We ran r2SCAN on Mg₂Fe₃GeSi₂N₈ (P1) and found that its average volume per atom is 11.1 Å³ per atom. We ran r2SCAN on BaCaNb₂O₆ (R32) and found that its average volume per atom is 13.2 Å³ per atom. We ran r2SCAN on Cu₇Ni₄Ti₂VO₁₄ (C2/m) and found that its average volume per atom is 10.9 Å³ per atom. We ran r2SCAN+U on MgFeAlO₄ (Imma) and found that its average volume per atom is 9.9 Å³ per atom. We ran r2SCAN on HfTi₃N₄ (Pm3̄m) and found that its average volume per atom is 10.1 Å³ per atom. We ran r2SCAN on ScGaAlN₃ (Cc) and found that its average volume per atom is 11.9 Å³ per atom. We ran r2SCAN+U on In₂Mo₂O₇ (I4̄) and found that its average volume per atom is 12.1 Å³ per atom. When Rb2TlP7 (Cc) is calculated with r2SCAN+rVV10, the average volume per atom is 28.4 Å³ per atom. When mitrofanovite Pt₃Te₄ is calculated with optB86b-vdW, the average volume per atom is 23.8 Å³ per atom. Measurements on Pt3Te4 (R-3m) find a volume of 23.21 Å³/atom (diffraction). When Na₁₂Sr₄Cd₄GeTe₁₂ (I23) is calculated with r2SCAN, the average volume per atom is 31.5 Å³ per atom. When Pd₆PH₂ (P222₁) is calculated with r2SCAN, the average volume per atom is 12.4 Å³ per atom. When GeSb₂Te (R3m) is calculated with r2SCAN, the average volume per atom is 31.9 Å³ per atom. We ran HSE06 on CdZnO₂ (P3m1) and found that its average volume per atom is 14.0 Å³ per atom. We ran r2SCAN on Bi(IO3)(SO4) (P21/c) and found that its average volume per atom is 13.3 Å³ per atom. We ran HSE06 on Na₂AgPO₄ (Pmn2₁) and found that its average volume per atom is 13.9 Å³ per atom. When Mg₃GeSb₄(BF₄)₄F₁₈ (R3̄) is calculated with r2SCAN+rVV10, the average volume per atom is 12.5 Å³ per atom. When SrHg3B4O10 (P1) is calculated with r2SCAN, the average volume per atom is 13.8 Å³ per atom. When Hf₃Be₃C₅ (R3m) is calculated with r2SCAN, the average volume per atom is 10.6 Å³ per atom. We ran r2SCAN+rVV10 on Cd₄SnGe₂SiAs₈ (P2) and found that its average volume per atom is 25.4 Å³ per atom. When Y₅Ru₂Bi (I4/mcm) is calculated with r2SCAN, the average volume per atom is 25.8 Å³ per atom. We ran r2SCAN on FeNi (I41/amd) and found that its average volume per atom is 11.3 Å³ per atom. Experiment gives FeNi (P4/mmm) a volume of 11.49 Å³/atom (diffraction). We ran HSE06 on Au2In2Mo9Se11 (C2/c) and found that its average volume per atom is 21.6 Å³ per atom. We ran LDA on Rb₂BaCu (P3̄m1) and found that its average volume per atom is 51.2 Å³ per atom. We ran r2SCAN on CsHf₆O₂(CN₂)₃F₁₅ (P3m1) and found that its average volume per atom is 16.0 Å³ per atom. We ran r2SCAN on Ni9Pt (I4/mmm) and found that its average volume per atom is 11.6 Å³ per atom. When LuYSbS (R3m) is calculated with rev-vdW-DF2, the average volume per atom is 24.1 Å³ per atom. We ran rev-vdW-DF2 on TlBaPbBiAsF₅ (P3m1) and found that its average volume per atom is 22.4 Å³ per atom. We ran r2SCAN+rVV10 on BeGa₂GeN₄ (Pc) and found that its average volume per atom is 10.2 Å³ per atom. We ran r2SCAN on Sr₂Pt₂Au (Immm) and found that its average volume per atom is 23.8 Å³ per atom. We ran r2SCAN+U on CdFe2F6 (P42/mnm) and found that its average volume per atom is 13.2 Å³ per atom. When HfGeC₆ (P6₃mc) is calculated with r2SCAN, the average volume per atom is 18.4 Å³ per atom. When BaSr2CaSnSeS4 (Cmc21) is calculated with r2SCAN+rVV10, the average volume per atom is 27.7 Å³ per atom.